r²SCAN0 gives InSc2AlN4 (P2/m) a theoretical energy band gap of 3.65 eV. HSEsol gives Cr2PtSe2Te4 (P3m1) a theoretical energy band gap of 0.00 eV. GFN1-xTB (tight binding) predicts that carbon (R-3m) ((0001) biaxial strain, ε = -0.8%) has a theoretical energy band gap of 0.00 eV. When unstrained C (diamond, Fd-3m) is measured, the band gap is 5.45 eV. HSE06@PBE predicts that GeN4Si2 (R3m) (ε_biax = +3.6% in the (11-20) plane, all other strains zero) has a theoretical energy band gap of 3.50 eV. PBE gives Mo3N7W4 (P-6m2) (P-6m2 chemical order, 14% hetero-pairs) a theoretical energy band gap of 0.00 eV. r²SCAN+rVV10 predicts that sulfur (Pbam) (+2% strain along [001], no Poisson relaxation) has a theoretical energy band gap of 0.00 eV. In the lab, unstrained S (Fddd) shows a band gap of 2.6 eV (300 K). HSE06@PBE predicts that a sheet of WS2 (+1.6% biaxial strain in its plane) has a theoretical energy band gap of 1.92 eV. LDA gives GaSbSe2Te (Pm) a theoretical energy band gap of 0.00 eV. revPBE predicts that Bi2Lu (Cmce) has a theoretical energy band gap of 0.00 eV. r²SCAN predicts that ordered TiSi0.75Ge0.25 (Fmmm) (+2.4% [001] uniaxial strain) has a theoretical energy band gap of 0.00 eV. r²SCAN0 gives BaHfO6SnSr (P4/nmm) a theoretical energy band gap of 5.49 eV. HSE06@PBE gives GeI3Tl (R3m) (using the CsGeI3 cell parameters) a theoretical energy band gap of 1.18 eV. PBEsol predicts that CoOPdSe (R3m) has a theoretical energy band gap of 0.00 eV. r²SCAN+rVV10 predicts that barium zirconate (P4mm) (using the PbZrO3 cell parameters) has a theoretical energy band gap of 3.66 eV. Measurements on unstrained BaZrO3 (cubic perovskite, Pm-3m) find a band gap of 5.33 eV. PBEsol gives AlBiRh4Zr2 (R-3m) a theoretical energy band gap of 0.00 eV. PBE gives ordered PtGe0.25Si0.75 (Pmc2_1) (+2% [010] uniaxial strain) a theoretical energy band gap of 0.00 eV. PW91 gives wurtzite AlN (P63mc) a theoretical energy band gap of 4.07 eV. In experiments on it, the band gap is 6.02 eV (wurtzite, 298 K). HSE06@PBE gives ordered Mg0.25Cd0.75Se (Amm2) a theoretical energy band gap of 1.69 eV. HSE06@PBE gives CdZnTe2 (P3m1) a theoretical energy band gap of 1.65 eV. GFN1-xTB (tight binding) gives MoS8WZr2 (Pm) (remark: doubtful: it relaxed to a cell whose proportions differ from the given one's by over 8%) a theoretical energy band gap of 0.09 eV. PBE+D3(BJ) gives β-tin (I4_1/amd) (-2.4% strain along [110], no Poisson relaxation) a theoretical energy band gap of 0.00 eV. In experiments on unstrained Sn (I41/amd), the band gap is 0 eV (a metal, no gap). LDA predicts that Pt2SSeTe2 (Pm) ((001) biaxial strain, ε = -1%) has a theoretical energy band gap of 0.00 eV. HSE06@PBE predicts that InB5N6 (R32) has a theoretical energy band gap of 4.54 eV. HSE03 gives wurtzite indium phosphide (P6_3mc) a theoretical energy band gap of 1.09 eV. Experiment gives InP (P63mc) a band gap of 1.42 eV (nanostructure, 300 K, photoluminescence). PBEsol gives NiCO3 (R-3c) (spins alternating (0001) planes) a theoretical energy band gap of 1.43 eV. r²SCAN gives barium titanate (Amm2) ((100) biaxial strain, ε = -1%) a theoretical energy band gap of 2.57 eV. When unstrained BaTiO3 (P4mm) is measured, the band gap is 3.3 eV. PBE+rVV10L predicts that FeB-type titanium monosilicide (Pnma) has a theoretical energy band gap of 0.00 eV. In experiments on it, the band gap is 0 eV (metallic, no gap). mBJ predicts that Ge2Sb2Se2Te3 (Cm) (+1.5% [100] uniaxial strain) has a theoretical energy band gap of 0.17 eV. PBEsol gives Au3Co3Fe2 (P4mm) a theoretical energy band gap of 0.00 eV. LDA gives Ba2CaO12SrTi4 (I4/mmm) a theoretical energy band gap of 1.72 eV. PW91 predicts that tin dioxide (P6_222) has a theoretical energy band gap of 2.01 eV. When SnO2 (rutile, P42/mnm) is measured, the band gap is 3.7 eV. GW (G0W0@PBEsol) gives Al2AsInSb2 (P3m1) a theoretical energy band gap of 0.77 eV.